a calculation of Ce³⁺'s light (r²SCAN+U ΔSCF and a learned potential's force constants) predicts that monoclinic LaTlP2S6 (P2_1/c) has a linewidth of each of the two Ce(III) emission sub-bands at 300 K of 295 meV.
r²SCANh predicts that monoclinic Zn31MgO16S16 (C2) has a magnetization M of 0.00 μ_B/atom.
HSE06, as a correction to r²SCAN+rVV10 predicts that the (010) surface plane of orthorhombic HgTmCsS3 (Cmcm) (atoms: as cut) (remark: 4f levels left out) has a HSE06 depth of the valence band maximum below the vacuum level of 3.17 eV and a depth of the HSE06 conduction band minimum below the vacuum level of 0.11 eV.
DFT-r2SCAN predicts that cubic Pd24AgSr7O32 (Im-3) has a magnetization M of 0.00 μ_B/atom.
DFT-r2SCAN gives hexagonal TaHf2B6 (P6/mmm) an E_form of -0.95 eV/atom.
DFT-r2SCAN gives the (010) surface plane of monoclinic NbZn15O16 (Cm) a surface energy of 0.80 J/m2.
DFT-r2SCAN gives the (001) surface of SmFeSi (P4/nmm) a DFT-r2SCAN adsorption energy of atomic fluorine of -2.585 eV.
DFT-r2SCAN predicts that monoclinic Gd2Si4CN6 (P2_1/c) (remark: the magnetic order is undecided) has a maximum local moment m_max of 6.88 μB, a volume magnetization μ_0M of 0.00 T and an energy of the lowest non-ferromagnetic order relative to the ferromagnetic state of -1 meV per magnetic atom.
RPBE gives the (110) surface plane of CsCl-type GaRu (remark: on (110), next to Ru) a RPBE activation energy for N2 dissociation from the gas phase of 2.64 eV, a dissociation barrier of adsorbed N2 (RPBE) of 3.19 eV, a RPBE transition-state energy for N2 dissociation of 2.638 eV and a dissociative chemisorption energy of N2 with fragments on neighbouring sites at the RPBE level of 1.92 eV.
DFT-PBEsol gives the (011) surface plane of CrB-type AlHf (Cmcm) a work function φ of 3.93 eV.
r²SCAN+rVV10 predicts that Ni4Nb2O9 (Pbcn) has a maximum local moment m_max of 1.60 μB, a volume magnetization μ_0M of 0.00 T and an energy of the lowest non-ferromagnetic order relative to the ferromagnetic state of -26 meV per magnetic atom.
DFT-HSE06 gives cubic Pd3MgP16F48 (F-43m) a calculated E_gap of 0.00 eV.